First-principles data

Q: What does LDA give for Be2KBO3F2 (R-3c) (+2.4% uniaxial strain parallel to [0001])?
A: The theoretical band gap is 5.77 eV.
Experimentally, unstrained Be2KBO3F2 (R32) has an optical gap of 8.45 eV (UV absorption edge).

Task: estimate the PET-OMAD-S (machine-learned potential) result for BiBaO2Br (I4mm) (+1% uniaxial strain parallel to [110]).
Answer: volume 22.1 Å³ per atom

Task: estimate the LDA result for a sheet of MoVSeTe3 (remark: doubtful).
Answer: work function 5.26 eV

Task: estimate the PBEsol result for Ti5Hf2N7 (Immm) (ε_biax = -1.2% in the (001) plane).
Answer: longest distance from Hf to its first shell of neighbours 2.241 Å and strain normal to the (001) plane 0.819 %

Q: What does PBE give for Hf4C3N (Cmmm)?
A: The density of states within about 0.2 eV of the Fermi level is 0.162 states/eV per atom.

Task: estimate the revPBE result for Sn2Cd3Pt3 (Pmm2) (remark: doubtful: it includes the strain energy of another functional's geometry).
Answer: energy of formation -0.15 eV per atom

Task: estimate the MACE-MPA-0 (machine-learned potential) result for Fe7Co (C2/m) (-1.5% uniaxial strain along [001]).
Answer: volume 11.7 Å³ per atom

Task: estimate the PET-OMAD-S (machine-learned potential) result for SnGeSi4N8 (Pm) (+2.4% uniaxial strain parallel to [100]).
Answer: energy relative to the unstrained cell 3.681 meV/atom and uniaxial stress, positive in tension 4.326 GPa

Task: estimate the LDA result for Cu2MgS2 (P-4m2).
Answer: volume 16.2 Å³ per atom

Q: What does PBE+D3(BJ) give for Bi4O3S3 (C2)?
A: The volume is 20.7 Å³ per atom.

Task: estimate the PBE result for a sheet of Al2SeS (+1% equibiaxial in-plane strain).
Answer: mean distance to the nearest neighbour 2.410 Å, height between the outermost atoms 4.787 Å, shortest distance from Al to its first shell of neighbours 2.367 Å and longest distance from Al to its first shell of neighbours 2.590 Å

Task: estimate the PBE result for ThCr2Si2-type Ru2BaAs2 (I4/mmm).
Answer: energy of formation -0.69 eV per atom